Computed values

MoSSe in P6_3mc; GFN1-xTB (tight binding) (remark: doubtful: it relaxed to a cell whose proportions differ from the given one's by over 8%); calculated band gap Eg 1.08 eV; vs observed: MoSSe (Janus 1H monolayer, P3m1): optical gap 1.75 eV (monolayer, 77 K, photoluminescence)
MoWS3Se in P3m1, -0.5% biaxial strain parallel to (0001); DFT-LDA; calculated band gap Eg 0.67 eV
Li8Se3O in Pm-3m; HSE06@PBE; calculated band gap Eg 3.32 eV
niobium hemicarbide in P-3m1, -0.75% [11-20] uniaxial strain; DFT (PBE); calculated band gap Eg 0.00 eV; vs observed: unstrained NbC0.5 (alloy, orthorhombic): band gap 0 eV (a metal, no gap)
tin platinum sulfide (SnPtS4) in P2/m; HSE06 hybrid DFT; calculated band gap Eg 1.34 eV
zirconium iron telluride (Zr6FeTe2) in P-62m, -3% biaxial strain parallel to (0001); DFT (PBE); calculated band gap Eg 0.00 eV
Sc4AlN5 in R-3m, +2.4% uniaxial strain along [0001]; WC (remark: doubtful: the gap is so narrow that the bands may be crossed or inverted); calculated band gap Eg 0.12 eV
Sb2Te3, sheet; DFT (PBE); calculated band gap Eg 0.67 eV
TaNbAsP in Imm2, +2.25% shear strain between [001] and [010]; DFT (PBEsol); calculated band gap Eg 0.00 eV
intermetallic NaBi2 in Fd-3m; revPBE; calculated band gap Eg 0.00 eV
BeCdSSe in P3m1; HSE06 hybrid DFT; calculated band gap Eg 1.96 eV
NbVN2 in Pmm2, +1.6% biaxial strain in the (001) plane; AM05; calculated band gap Eg 0.00 eV
NbSSe in P3m1; DFT (PBEsol); calculated band gap Eg 0.00 eV
WSiAs in P4/nmm, in the NbSiAs lattice; DFT-LDA; calculated band gap Eg 0.00 eV
In2CdGeO6 in P-6m2, P = 2.5 GPa; r2SCAN meta-GGA; calculated band gap Eg 0.00 eV
ordered RuGe0.25Si0.75 in R3, +1.5% biaxial strain parallel to (0001); DFT (PBEsol); calculated band gap Eg 0.16 eV